Computed values

Crystal	Space group	System	Functional	Result	experiment
Pb2S3TeZn2	No. 38	lattice parameters set to Pb2Cd2S3Te values	AM05	computed minimum direct band gap 1.356 eV	-
intermetallic NbNi2Pt3Al2	No. 156	-	DFT-LDA	density of states within about 0.2 eV of the Fermi energy 0.531 states/eV per atom	-
C2H6IN	No. 61	-	optB88-vdW	computed minimum direct band gap 1.754 eV	-
Ge6SiSn7	No. 160	-	DFT-LDA	computed E_gap 0.00 eV	-
ZrSn2PtS8	P3m1	-	RS-DDH	computed minimum direct band gap 1.909 eV	-
Nb	Im-3m	-	GGA-PBEsol	volume per atom 17.5 A^3/atom	volume 17.98 Å³/atom (diffraction)
CoCuAl4O8 (cobalt copper aluminum oxide)	No. 216	-	HSE	magnetic moment per atom 0.29 μB/atom	-
intermetallic TiCo5	No. 216	(001) in-plane biaxial strain of +2.25%	MACE-MPA-0 (machine-learned potential)	energy difference ΔE with respect to the unstrained lattice 9.773 meV per atom; mean biaxial stress (tension positive) 5.605 GPa	-